Calculated properties

With DFT-PBE, we obtain for Ni<sub>3</sub>RbSn<sub>5</sub> (space group P6/mmm) a density of 6.08 g/cm^3, an energy relative to competing phases of 23 meV per atom, a cohesive energy of the solid of 3.64 eV atom⁻¹ and a N(E<sub>F</sub>) of 0.63 per eV per atom.
With DFT-PBE, we obtain for L12 GaPt<sub>3</sub> (space group Pm-3m) a volume per atom of 15 Å^3/atom. Experiment gives GaPt3 (P4/mbm) a volume of 14.76 Å³/atom (diffraction).
Calculations on the Au film deposited at 0.05 ML/s on the Pd(100) substrate held at 320 K with PBE barriers and bonds in kinetic Monte Carlo yield a log₁₀ of the island density N in cm⁻² of 12.65 and an uncovered fraction of the seed surface after depositing 1 ML of 3.57 %.
With DFT-r2SCAN, we obtain for Sr2BeGe2O7 (space group P-421m) a volume per atom of 13 Å^3/atom.
Calculations on B2 YIr (space group Pm-3m) with DFT-PBE yield a volume per atom of 20 Å^3/atom. In experiments on it, the volume is 19.65 Å³/atom (diffraction).
Calculations on CsF<sub>3</sub>Tl<sub>2</sub> (space group P2<sub>1</sub>/m) with r2SCAN+rVV10 yield a net magnetic moment μ of 0.0 μ_B/atom.
With DFT-PBEsol, we obtain for Al<sub>2</sub>BaSi<sub>2</sub> (space group I4/mmm) a formation enthalpy of -0.3 eV atom⁻¹.
Calculations on H in Cu doped with 100 ppm Ti at T = 290 °C with PBE with harmonic transition-state theory and trapping yield a log₁₀[Φ/(mol m⁻¹ s⁻¹ Pa^(−1/2))] of -14.08.